LaZnGeO (P4/nmm) by r2SCAN meta-GGA -> imaginary dielectric function ε_2 (interband only) at 3 eV 20, imaginary dielectric function ε_2 (interband only) at 5 eV 6.9
Ni2Rh5Pt2 (C2/m) by r2SCAN meta-GGA -> theoretical SOC-corrected band gap 0.00 eV
Pd12Ag3Al (P4/mmm) by r2SCAN meta-GGA -> ρλ along the worst axis 8.71 ×10⁻¹⁶ Ω m²
PtCd4 (Im-3m) by r2SCAN meta-GGA -> C_abs/V of a small sphere in water (400–700 nm) 16 μm²/μm³, C_abs/V of a small sphere in water (700–1350 nm) 1.6 μm²/μm³
MoCr5 (Cmmm) by r2SCAN meta-GGA -> shear modulus μ 117 GPa, Young modulus 268 GPa, ν 0.15, density 7.38 g/cm3, modulus of hydrostatic compression 127 GPa, elastic anisotropy (universal index) 0.22
MgAuZn2 (Cmcm) by r2SCAN meta-GGA -> Re(ε) at 633 nm -20, imaginary part of the dielectric constant at a wavelength of 633 nm 18
HfWMn2 (Fm-3m) by r2SCAN meta-GGA -> shortest Hf–Mn distance 2.64 Å, shortest W–Mn distance 2.64 Å
Cs7Fe4F15 (P21/c) by r2SCAN+U -> electron effective mass along a direction 10° from [001] 0.49 m0, b-axis electron effective mass 0.53 m0, effective mass of electrons at an angle of 10° to the normal of the (100) plane 0.57 m0
CoNbTe2 (Cmce) by r2SCAN+rVV10 -> electron occupation of the 3d subshell per cobalt atom 7.9, E_F-referenced center of mass of the occupied Co 3d partial DOS -2.21 eV, electron occupation of the 4d subshell per niobium atom 4.4, E_F-referenced center of mass of the occupied Nb 4d partial DOS -2.79 eV, electron occupation of the 5s subshell per tellurium atom 1.8, E_F-referenced center of mass of the occupied Te 5s partial DOS -11.86 eV
TlHS4 (P-1) by r2SCAN+rVV10 -> average net Bader charge per Tl atom 0.66 e, average net Bader charge per H atom 0.08 e, average net Bader charge per S atom -0.18 e
Pd4Pt3In (C2/m) by r2SCAN meta-GGA -> plasma frequency ω_p 3.91 eV, root-mean-square Fermi velocity 2.92 ×10⁵ m/s, ρλ 11.2 ×10⁻¹⁶ Ω m², minimum plasma frequency 3.64 eV, maximum plasma energy ħω_p 4.07 eV, resistivity scaling figure of merit ρλ for the best axis 10.3 ×10⁻¹⁶ Ω m²
Ta2CrFe (Fm-3m) by r2SCAN meta-GGA -> atomic volume 14.2 Å^3/atom
LiY3S4 (Pm-3m) by r2SCAN meta-GGA -> visible transmittance T_vis at a film thickness of 10 nm 86 %, interband ε_2 averaged over 800–2500 nm 0.47
ordered Hg0.5Cd0.5Se (Cm) by r2SCAN+rVV10 -> bulk-to-shear modulus ratio 3.98, P-wave velocity V_P 3.24 km s⁻¹, transverse elastic wave velocity v_t 1.41 km s⁻¹, average sound speed v_avg 1.59 km s⁻¹, Debye temp. 155 K, κ_L,min 0.36 W m⁻¹ K⁻¹
HoCr2Al20 (Fd-3m) by r2SCAN meta-GGA -> shear modulus μ 57.3 GPa, Young modulus 143 GPa, ν 0.24, density 3.65 g/cm3, modulus of hydrostatic compression 92.5 GPa, elastic anisotropy (universal index) 0.02
Ca3RhGe3 (Cmcm) by r2SCAN meta-GGA -> CIELAB lightness L* 77, a* -3, b* 8, CIELAB chroma 9
CaAtCl (C2/m) by r2SCAN + spin-orbit coupling -> r²SCAN energy gap with spin-orbit interaction 3.38 eV
La2MgO2Se2 (P-4m2) by r2SCAN meta-GGA -> m_e* in the ab plane 0.49 m0, electron effective mass along c 15 m0
Tl2SnI4 (Cmmm) by HSE06 hybrid DFT -> theoretical bandgap 2.42 eV
BaBiTaO6 (P-31c) by r2SCAN shifted to the HSE06 gap -> zero-frequency electronic refractive index 2.02, high-frequency relative permittivity 4.09, n(589 nm) 2.11, long-wavelength Δn 0.177, birefringence at 589 nm 0.224, Abbe number (ν_d) 15
ZrGe2F8 (C2/m) by r2SCAN+rVV10 -> electron effective mass m* (in-plane) 3.0 m0, electron density-of-states effective mass 7.2 m0, effective density of states at the conduction band edge at 300 K 4.9e+20 per cm³, energy of the next conduction band above the lowest one 0.08 eV, effective mass of a hole (m*_h) 2.4 m0, m_h* (∥ layers) 2.5 m0
C15H10KNO5 (P21) by r2SCAN+rVV10 -> C46 -1.5 GPa
NaCd2MoF8 (Cmmm) by r2SCAN+U -> total magnetic moment per atom 0.25 μB per atom
TlScSe2 (R-3m) by r2SCAN+rVV10 -> principal EFG component V_zz at the Se site 2.76 ×10²¹ V/m², EFG asymmetry (Se) 0.00
CoNi9Rh2 (P4/mmm) by r2SCAN meta-GGA -> average Bader volume per Co atom 10.4 Å³, average Bader volume per Ni atom 10.6 Å³, average Bader volume per Rh atom 14.5 Å³
CsRbCaBr4 (I4mm) by r2SCAN+rVV10 -> principal EFG component V_zz at the Cs site -3.02 ×10²¹ V/m², EFG asymmetry (Cs) 0.00, Cs quadrupolar coupling magnitude 0.250 MHz, highest ν_NQR(Cs) 0.054 MHz, principal EFG component V_zz at the Rb site -1.35 ×10²¹ V/m², EFG asymmetry (Rb) 0.00
TlAuVCl6 (P1) by r2SCAN+U+rVV10 -> ΔE_hull 106 meV per atom, density 4.64 g/cm3, E_form (SOC) -0.947 eV atom⁻¹
UNiSb2 (P4/nmm) by r2SCAN meta-GGA -> formation energy from the elements -0.54 eV atom⁻¹
Cu3Nb2O8 (P-1) by HSE06 hybrid DFT -> size of the largest magnetic moment inside any copper atomic sphere 0.75 Bohr magnetons, size of the largest magnetic moment inside any oxygen atomic sphere 0.11 Bohr magnetons; vs measured: ordered moment 0.69 μB (triclinic, polar helicoidal magnetic phase, powder, for Cu, 1.6 K)
ThVB4 (Cmmm) by r2SCAN meta-GGA -> logarithmic volume derivative of the magnetic moment 2.45, modulus of hydrostatic compression 210 GPa
triclinic Sn2P2O7 by r2SCAN meta-GGA -> effective mass m_n* for electrons 6° away from [011] 0.60 m0, effective mass of electrons at an angle of 21° to the normal of the (100) plane 1.0 m0, effective mass m_n* for electrons 5° away from [11−1] 1.3 m0
TaNiPdPt (I-4m2) by r2SCAN meta-GGA -> imaginary dielectric function ε_2 (interband only) at 3 eV 26, imaginary dielectric function ε_2 (interband only) at 5 eV 9.9